First-principles data

Within hybrid DFT (HSE06), As2Se3 (P-1) is found to have a calculated bandgap of 1.90 eV. Experimentally, As2Se3 (P21/c) has a band gap of 1.99 eV (single crystal, 10 K, electroabsorption).
YCo2GeN (Cmcm) was studied in hybrid DFT (HSE06), where its calculated bandgap equals 0.00 eV.
Within hybrid DFT (HSE06), RbHgI (P4/nmm) is found to have a calculated bandgap of 1.85 eV.
Within r²SCAN+rVV10, CuMg5Cl12 (C2/m) is found to have a calculated bandgap of 0.75 eV.
CsCoRhCl6 (C2) was studied in hybrid DFT (HSE06), where its calculated bandgap equals 3.47 eV.
Within hybrid DFT (HSE06), TlPbYCl6 (P-31c) is found to have a calculated bandgap of 4.98 eV.
C5H5AgClN5O4 (P-1) was studied in hybrid DFT (HSE06), where its calculated bandgap equals 4.30 eV.
Within hybrid DFT (HSE06), RbLiPaBr6 (P-31c) is found to have a calculated bandgap of 3.38 eV.